compound  symmetry  case  experimental value  functional  theoretical direct gap Eg,dir [eV]
ordered LiTa0.5Nb0.5O3  Fm-3m, #225  -  -  HSE03  3.068
magnesium oxide (MgO)  -  biaxially strained by +4.5% in the (111) plane  unstrained MgO (rocksalt, Fm-3m): band gap = 7.5 eV (direct)  HSE06@PBE  5.481
cuprite-type silver oxide  -  -  band gap = 1.2 eV  HSE03  0.988
magnesium metagermanate (MgGeO3)  P4mm, #99  -  MgGeO3 (Pbca): optical gap = 5.68 eV (polycrystal, 295 K, diffuse reflectance)  GW (G0W0@LDA)  4.528